Crystal, Space group, Case, Theory, Remark, Result, measured
InSn₂SbSe₅, No. 4, "Bi_{Sn} (2-fold site), 1/8 substitution", SevenNet-l3i5 (machine-learned potential), doubtful: it includes the strain energy of another functional's geometry, ΔE_sub 0.51 eV, -
RuMg₃O₆, No. 148, "Os_{Ru} (site 2 of 2), 1/4 substitution", r²SCAN, doubtful, ΔE_sub -1.89 eV, -
Ga₃BP₄, No. 25, -, r²SCAN+D3(BJ), doubtful: it includes the strain energy of another functional's geometry, ΔHf -0.39 eV/atom, -
W₂B, No. 140, "Mn_{W}, doped with 25% manganese", GGA-PBEsol, -, unit-cell parameter a 5.455 angstrom; c lattice constant 4.608 angstrom; avg. dopant–NN distance (15 neighbors) 2.695 angstrom; per-atom volume change ΔV/V0 -5.833 %, -
AlYO₃(001), No. 62, 10.3 Å thick layer, HSE, -, average distance from each atom to its closest neighbor 1.946 angstrom; z_max − z_min of the slab's atomic positions 9.533 angstrom; separation of the closest pair of atoms 1.796 angstrom, -
AlCrZrC(112̄0), No. 187, 7.7 Å thick layer, GGA-PBEsol, -, density of states within about 0.2 eV of the Fermi energy 0.679 states/eV per atom; spin polarization near EF 9.40 %; maximum local spin moment 1.488 μB, -
K₂RbP(110), No. 225, 8.4 Å thick layer, r²SCAN, -, E_vac − E_CBM 2.18 eV, -
Ti₅Nb₃C₈, No. 160, -, SG4, doubtful: it includes the strain energy of another functional's geometry, ΔHf -0.81 eV/atom, -
Ti(112̄0), No. 166, 7.2 Å thick layer, GGA-PBEsol, -, γ_surf 2.07 J/m^2, Ti (P63/mmc): mean surface energy 1.7 J/m²
Co₄RhIr₃(112̄0), No. 160, 6.6 Å thick layer, LDA, -, density of states within about 0.2 eV of the Fermi energy 1.441 states/eV per atom; spin polarization near EF -26.50 %; maximum local spin moment 1.827 μB, -
zinc-blende AlSb, -, "Pt_{Al}, 1/27 substitution", GGA-PBEsol, doubtful, net μ_spin per cell 0.164 μB; maximum local spin moment 0.030 μB, -
OsScGe, No. 189, "neutral Os_{Ge} (next to 6 Os and 3 Sc), 27-atom supercell, elemental reference states", r²SCAN, -, defect formation energy 2.77 eV, -
Ge₅Si₉C₂, No. 6, "Al_{Si} (site 4 of 9), 1/18 substitution", GGA-PBEsol, -, ΔE_sub 0.81 eV, -
Heusler AlNi₂Ti, -, -, HSE, -, cell volume per atom 12.5 A^3/atom, -
CuSiO3, Pmma, "Mg substituting for Si, 1 in 8", evGW@r²SCAN, not the ground state; doubtful, computed width of the largest electronic gap close to EF 2.461 eV; computed HOMO-LUMO gap 2.461 eV, "undoped CuSiO3 (dehydrated dioptase, R-3): band gap 3.52 eV (powder, 300 K, UV-VIS reflectance)"
Zn₃TiSc₂(110), No. 123, 9.1 Å thick layer, HSEsol, -, density of states within about 0.2 eV of the Fermi energy 0.870 states/eV per atom, -